Compound  Space group  Case  Theory  Work function φ [eV]  measured
CuMn3P4O16 (011) surface  Pm, #6  terminated by O over O, P, 2 O and Mn  r²SCAN  7.56  -
VMnNiPt  Pmmm  (100) surface, ending in MnNi over VPt  r²SCAN  4.04  -
scandium germanide (Sc5Ge3)  P6_3/mcm, #193  (0001) facet, terminated by a half-occupied layer of Sc over Sc3Ge3  r²SCAN  2.63  -
ScPdZn intermetallic  Cmcm, #63  (001) facet, terminated by Zn over ScPd  r²SCAN  4.20  -
PuNi5 intermetallic  P6/mmm, #191  (10-11) facet, terminated by PuNi2 over Ni  r²SCAN  3.59  -
yttrium scandium nickel telluride (Y3Sc3NiTe2)  P-62m, #189  (11-20) facet, terminated by 2 Sc over NiTe2  r²SCAN  2.93  -
Th6Mn23-type Fe23Zr6 (110) surface  -  terminated by 2 Fe over 2 Zr  r²SCAN  4.01  -
Co2Sn3Te3  R-3  (01-12) surface, ending in half a plane of Sn over 2 Te  r²SCAN  4.69  -
PtAuIn2 intermetallic  P-3m1, #164  (0001) facet, terminated by Au over In  r²SCAN  4.66  -
Nd4MgIr intermetallic  F-43m, #216  (100) facet, terminated by 2 Mg over Nd  r²SCAN  3.25  -
cubic trivanadium silicide (111) surface  -  terminated by Si over 3 V  r²SCAN  4.02  V3Si (A15 (beta-tungsten structure), Pm-3n): work function = 4.4 eV ((001) face, previous measurement quoted)
SrMg4Au  Pmma  (100) surface, ending in SrMgAu over Mg  r²SCAN  3.08  -
α′-Ag3In  Pm-3m  (100) surface, ending in 2 Ag over AgIn  r²SCAN  4.09  -
ZnCr3(SO4)6  R3  (10-11) surface, ending in O (out of SO) over Zn, O, S (out of SO) and O  r²SCAN  7.83  -
cubic perovskite NbBaO3 (110) surface  -  terminated by 2 O over BaNbO  r²SCAN  4.88  -
Mn3CoB4  Pm  (100) surface, ending in half a plane of MnB over MnB and MnB  r²SCAN  4.52  -
Cu2HgSnTeS3  Cm  (110) surface, ending in Hg over Te  r²SCAN  5.05  -
Eu2In intermetallic  Pnma, #62  (100) facet, terminated by Eu over Eu  r²SCAN  2.43  -
MnCoGa2  P4/mmm  (100) surface, ending in Co (out of MnCo) over 2 Ga  r²SCAN  4.23  -
HfNiIrAl intermetallic  F-43m, #216  (111) facet, terminated by a half-occupied layer of Ni over Hf  r²SCAN  3.57  -
Sc7GeS5 (130) surface  Cmcm, #63  terminated by ScGe over 2 Sc and 2 S  r²SCAN  3.14  -
arsenopyrite iron arsenide sulfide (100) surface  -  terminated by S over Fe  r²SCAN  5.08  -
SrCa2LaAu4 intermetallic  R-3m, #166  (0001) facet, terminated by Au over Ca  r²SCAN  3.24  -
barium platinum arsenide (BaPt4As6)  C2/c, #15  (110) facet, terminated by a half-occupied layer of Pt over Pt  r²SCAN  4.92  -
calcium iridium germanide (Ca3Ir4Ge4)  I-43m, #217  (211) facet, terminated by IrGe (out of CaIrGe) over 2 Ir  r²SCAN  4.26  -
barium magnesium germanide (BaMg4Ge3)  P4/mmm, #123  (100) facet, terminated by BaMg2Ge over Mg2Ge2  r²SCAN  3.00  -
YNi2Ge2  I4/mmm  (101) surface, ending in Ni over Ge  r²SCAN  4.84  -
lithium iron germanide (LiFe6Ge4)  R-3m, #166  (10-11) facet, terminated by a half-occupied layer of Li over FeGe  r²SCAN  4.18  -
Mg2Rh5GeB2  P4/mbm  (210) surface, ending in Mg over Mg and Rh3Ge  r²SCAN  4.20  -
rhodium selenide (Rh3Se8)  R-3, #148  (10-11) facet, terminated by 2 Se over Rh  r²SCAN  5.44  -
Ba2LaCu2CoO7  Pmmm  (001) surface, ending in Ba over O  r²SCAN  1.18  -
rhodium tungsten oxide (Rh2WO6)  P4_2/mnm, #136  (100) facet, terminated by 3 O over Rh2W  r²SCAN  6.00  -